At the HSE06 hybrid DFT level, ScAgGa (space group #44) shows a volume per atom of 18.7 A^3/atom.
At the MACE-MPA-0 (machine-learned potential) level, HfAlSe (space group #129) shows a volume per atom of 19.4 A^3/atom.
According to r2SCAN meta-GGA, BaSr2SnO (space group #123) has a volume per atom of 29.2 A^3/atom.
At the PET-MAD-S 1.6 (machine-learned potential) level, Sr2CuO3 (space group Immm) (-1% uniaxial strain along [001]) shows a volume per atom of 14.4 A^3/atom. Experiment gives unstrained Sr2CuO3 (Immm) a volume of 14.54 Å³/atom (diffraction).
At the GFN1-xTB (tight binding) level, Ga2Al3As5 (space group #119) shows a volume per atom of 22.6 A^3/atom.
At the r2SCAN+SOC level, PtPd6Cu (space group #225) shows a volume per atom of 14.6 A^3/atom.
According to optPBE-vdW, KNaBa2Br6 (space group #146) (-1.5% biaxial strain in the (0001) plane) has a volume per atom of 39.5 A^3/atom.
According to DFT-LDA, CsCl-type CoSi (-2.25% biaxial strain in the (001) plane) has a volume per atom of 10.2 A^3/atom.
At the BEEF-vdW level, NbPS (space group #71) shows a volume per atom of 16.4 A^3/atom. In experiments on it, the volume is 16.08 Å³/atom (diffraction).
According to MACE-MPA-0 (machine-learned potential), ScYO3 (space group #11) has a volume per atom of 14.9 A^3/atom.
At the r2SCAN meta-GGA level, Mg2SSe (space group #115) (+0.5% biaxial strain in the (100) plane) shows a volume per atom of 24.5 A^3/atom.
According to r2SCAN+rVV10, Rb2SrPb2Se4 (space group C2/m) has a volume per atom of 33.8 A^3/atom.
According to r2SCAN meta-GGA, Au2HgSiS3Te (space group Cm) has a volume per atom of 25.4 A^3/atom.
According to r2SCAN meta-GGA, Na2HgSiS4 (space group #121) (-3% uniaxial strain along [110]) has a volume per atom of 24.0 A^3/atom.
According to MACE-MPA-0 (machine-learned potential), Ta2PtPd (space group #38) has a volume per atom of 16.7 A^3/atom.
At the r2SCAN meta-GGA level, Al4N3Sb (space group Cm) shows a volume per atom of 14.8 A^3/atom.
At the r2SCAN+rVV10 level, Pb3Sn2S2Se3 (space group #160) shows a volume per atom of 27.0 A^3/atom.
At the DFT (PBEsol) level, NaNbSe2 (space group #194) shows a volume per atom of 20.0 A^3/atom. When NaNbSe2 (P63/mmc) is measured, the volume is 20.10 Å³/atom (diffraction).
According to r2SCAN-L, LiSi2Sb3 (space group #44) has a volume per atom of 27.9 A^3/atom.
According to HSE06 hybrid DFT, Ca4BiTe2Br (space group I4/mmm) (at 2 GPa) has a volume per atom of 30.8 A^3/atom.
According to TM, SrZnSi (space group #194) has a volume per atom of 23.2 A^3/atom.
At the r2SCAN meta-GGA level, Ge2Sn5Si (space group #35) (+3% biaxial strain in the (001) plane) shows a volume per atom of 32.6 A^3/atom.
According to HSE06 hybrid DFT, orthorhombic NiGe (space group #62) (-2% uniaxial strain along [001]) has a volume per atom of 13.1 A^3/atom. When unstrained NiGe (Pnma) is measured, the volume is 13.40 Å³/atom (diffraction).
According to DFT (PBEsol), Mg2ScWS3O3 (space group #1) has a volume per atom of 15.6 A^3/atom.